Task: estimate the DFT (PBEsol) result for tetragonal Au₄LaNaO₈ (I4̄).
Answer: enthalpy of formation -1.10 eV per atom

Task: estimate the DFT-LDA result for rhombohedral ZnMgTe₂ (R3̄m).
Answer: mean density of states in a window of roughly ±0.2 eV centred on EF 0.311 states/eV per atom and avg. Fermi velocity vF 4.617 10⁵ m/s

Q: What does DFT-LDA give for 24R-SiC (R3m)?
A: The lattice parameter along the a axis is 3.059 Å, the cell length c is 60.01 Å, the ρ is 3.286 g/cc, the ⟨dNN⟩ is 1.873 Å and the min. NN distance for Si is 1.872 Å.
When it is measured, a = 3.08, c = 52.89 Å (21R). When SiC (4H, P63mc) is measured, the density is 3.2 g/cm³.

Q: What does SevenNet-0 (machine-learned potential) give for rhombohedral Mn₄CaO₈ (R3̄m) (-0.5% biaxial strain in the (0001) plane)?
A: The volume is 13.4 Å³/atom.

Task: estimate the DFT (PBEsol) result for a sheet of MoW3S8.
Answer: ionization potential 5.80 eV

Task: estimate the r2SCAN meta-GGA result for wurtzite SiGe (+4.5% biaxial strain in the (0001) plane) (remark: doubtful).
Answer: strain along the (0001) plane normal -1.050 %

Q: What does DFT (PBE) give for Sr2SI2 (Ibam)?
A: The enthalpy of formation is -1.86 eV per atom.

Task: estimate the SevenNet-l3i5 (machine-learned potential) result for cubic Ni₃CoSi₈ (Pm3̄m).
Answer: volume 13.2 Å³/atom

Q: What does GFN1-xTB (tight binding) give for orthorhombic Si₂CGe (Pmm2) (+2.25% shear strain between [100] and [001])?
A: The mean density of states in a window of roughly ±0.2 eV centred on EF is 0.108 states/eV per atom, the strain energy is 1.726 meV per atom and the shearing stress (τ) is 1.474 GPa.

Q: What does PBE+D3(BJ) give for orthorhombic W₃NbS₈ (Pmm2) (+1.2% uniaxial strain along [001])?
A: The mean density of states in a window of roughly ±0.4 eV centred on EF is 0.227 states/eV per atom, the strain energy is 1.688 meV per atom and the uniaxial normal stress (compression negative) is 2.629 GPa.

Q: What does DFT (PBE) give for cubic InSb (F4̄3m) (on the lattice of GaSb)?
A: The bulk modulus B0 is 87 GPa.
Measurements on unstrained InSb (zincblende, F-43m) find a bulk modulus of 47 GPa.

Q: What does PET-MAD-S 1.6 (machine-learned potential) give for 4H-Ge (P6₃/mmc) (+1.8% shear strain between [1-100] and [11-20])?
A: The lowest optical-branch frequency at the BZ center (negative for an imaginary mode) is 47.76 cm-1.

Q: What does EAM (force field) give for monoclinic Mo₂W (C2/m) (+1.8% shear strain between [010] and [001])?
A: The strain energy is 2.249 meV per atom and the shearing stress (τ) is 2.531 GPa.

Task: estimate the DFT (PBEsol) result for NbWV2O8 (Cmm2) (no spin).
Answer: volume 10.5 Å³/atom

Q: What does DFT-LDA give for cubic Fe (Im3̄m) (spins ferromagnetic)?
A: The volume is 10.4 Å³/atom.
In the lab, Fe (Im-3m) shows a volume of 11.73 Å³/atom (diffraction).

Q: What does DFT (PBE) give for CrSi2 (I4/mmm)?
A: The volume is 11.9 Å³/atom.
As measured, CrSi2 (P6422) has a volume of 12.02 Å³/atom (diffraction).